First-principles data

| crystal | symmetry | system | functional | remark | result | measured |
|---|---|---|---|---|---|---|
| S₈VW₃ | #25 | - | r2SCAN | - | density of states N(E) averaged over approximately EF ± 0.4 eV 0.220 states/eV per atom | - |
| FNbO₇Sb₂ | #65 | - | PBE | doubtful | density of states N(E) averaged over approximately EF ± 0.4 eV 0.054 states/eV per atom | - |
| ordered Hf₀.₅Ti₀.₅Si | #31 | neutral missing hafnium atom (VHf), 32-atom cell | r2SCAN | - | density of states N(E) averaged over approximately EF ± 0.4 eV 0.406 states/eV per atom | - |
| NiAsP | Pca21 | - | PBE | - | density of states N(E) averaged over approximately EF ± 0.4 eV 0.215 states/eV per atom | - |
| Pd6Si2Ge | P3 | - | r2SCAN | - | density of states N(E) averaged over approximately EF ± 0.4 eV 0.200 states/eV per atom | - |
| body-centered cubic vanadium | - | - | WC | - | density of states N(E) averaged over approximately EF ± 0.4 eV 1.565 states/eV per atom | - |
| ordered Hf₀.₆Zr₀.₄STe | #156 | - | TPSS | doubtful | density of states N(E) averaged over approximately EF ± 0.4 eV 0.214 states/eV per atom | - |
| AuCuSn₂ | #164 | - | r2SCAN | - | density of states N(E) averaged over approximately EF ± 0.4 eV 0.354 states/eV per atom | - |
| MoReS2Se2 | P1 | neutral Mo interstitial, 24-atom cell | rev-vdW-DF2 | doubtful: the cells may differ in a second way, such as a distortion that only some of them made, so their differences needn't come from the stated change | density of states N(E) averaged over approximately EF ± 0.4 eV 0.441 states/eV per atom | - |
| Fe₂GeO₄ | #227 | - | PBEsol | - | density of states N(E) averaged over approximately EF ± 0.4 eV 0.459 states/eV per atom; spin polarization near the Fermi level -98.85 %; maximum local spin moment 3.560 Bohr magnetons | ordered moment = 3 μB (for Fe, give or take 0.1, in a non-coplanar order with six propagation vectors, by neutron diffraction, on a single crystal) |
| Ni (nickel) | - | neutral vacancy (VNi), 27-atom cell | PBE | - | density of states N(E) averaged over approximately EF ± 0.4 eV 1.548 states/eV per atom; maximum local spin moment 0.691 Bohr magnetons | - |
| MoB2 | P63/mmc | - | r2SCAN | doubtful | density of states N(E) averaged over approximately EF ± 0.4 eV 0.277 states/eV per atom | - |
| Li₇Pb₂ | #65 | - | PW91 | - | density of states N(E) averaged over approximately EF ± 0.4 eV 0.207 states/eV per atom | - |
| hcp cadmium | - | substitutional tin atom (SnCd), under +2% of biaxial strain in the (0001) plane, 1 in 36 | PBE | - | density of states N(E) averaged over approximately EF ± 0.4 eV 0.374 states/eV per atom | - |
| AgCl₆LiTc | #146 | - | PBEsol | doubtful | density of states N(E) averaged over approximately EF ± 0.4 eV 0.806 states/eV per atom | - |
| CuO (cupric oxide) | #131 | neutral missing copper atom (VCu), 32-atom cell | r2SCAN | - | density of states N(E) averaged over approximately EF ± 0.4 eV 0.514 states/eV per atom | - |
| Ge2Si9C | P3m1 | - | PBEsol | doubtful: the average over energy may be far from the value at the Fermi level itself, and can even change the other way | density of states N(E) averaged over approximately EF ± 0.4 eV 0.088 states/eV per atom | - |
| A15 Cr3Pt | Pm-3n | - | r2SCAN | - | density of states N(E) averaged over approximately EF ± 0.4 eV 1.317 states/eV per atom | - |
| IrZr₂ | #140 | silver substitutional on iridium (AgIr), 1 in 8 | LDA | - | density of states N(E) averaged over approximately EF ± 0.4 eV 1.165 states/eV per atom | - |
| NiPd | #99 | silver substitutional on palladium (AgPd) (site 2 of 3), 16.7% Ag | LDA | - | density of states N(E) averaged over approximately EF ± 0.4 eV 1.423 states/eV per atom; total magnetic moment per cell 5.179 Bohr magnetons; maximum local spin moment 0.717 Bohr magnetons | - |
| WTi3N4 | P-3m1 | neutral Ti vacancy (site 2 of 2), 32-atom cell | PBE | - | density of states N(E) averaged over approximately EF ± 0.4 eV 0.413 states/eV per atom | - |
| TaWS4 | Cm | - | MS2 | - | density of states N(E) averaged over approximately EF ± 0.4 eV 0.313 states/eV per atom | - |
| As₂BaPd₂ | #10 | neutral missing palladium atom (VPd), 30-atom cell | rSCAN | - | density of states N(E) averaged over approximately EF ± 0.4 eV 0.346 states/eV per atom | - |
| WMoSe2Te2 | Pm | Sb substituting for Se (site 3 of 4), 6.25% Sb | PBE | - | density of states N(E) averaged over approximately EF ± 0.4 eV 0.305 states/eV per atom | - |
| TiSi (titanium monosilicide) | #65 | neutral missing titanium atom (VTi), 32-atom cell | WC | - | density of states N(E) averaged over approximately EF ± 0.4 eV 0.656 states/eV per atom | - |
| Nb4C3 | Fmmm | - | SCAN | - | density of states N(E) averaged over approximately EF ± 0.4 eV 0.396 states/eV per atom | - |
| ordered WSe₀.₅Te₁.₅ | #6 | bismuth substitutional on tellurium (BiTe) (site 1 of 6), 1 in 12 | r2SCAN+rVV10 | - | density of states N(E) averaged over approximately EF ± 0.4 eV 0.291 states/eV per atom | - |
| ReTa | #65 | niobium substitutional on tantalum (NbTa), 1 in 16 | LDA | - | density of states N(E) averaged over approximately EF ± 0.4 eV 0.539 states/eV per atom | - |
| MoS₄Ti | #187 | - | GFN1-xTB (tight binding) | doubtful: it relaxed to a cell whose proportions differ from the given one's by over 8% | density of states N(E) averaged over approximately EF ± 0.4 eV 0.377 states/eV per atom | - |
| Cu₂Na | #227 | cadmium substitutional on copper (CdCu), 1 in 16 | AM05 | - | density of states N(E) averaged over approximately EF ± 0.4 eV 0.283 states/eV per atom | - |
| ordered TiGe₀.₅Si₁.₅ | #13 | - | rev-vdW-DF2 | - | density of states N(E) averaged over approximately EF ± 0.4 eV 0.355 states/eV per atom | - |
| Ca2P | R-3m | O substituting for P, under -1% of biaxial strain in the (0001) plane, 14.3% O | PBE | - | density of states N(E) averaged over approximately EF ± 0.4 eV 0.490 states/eV per atom | - |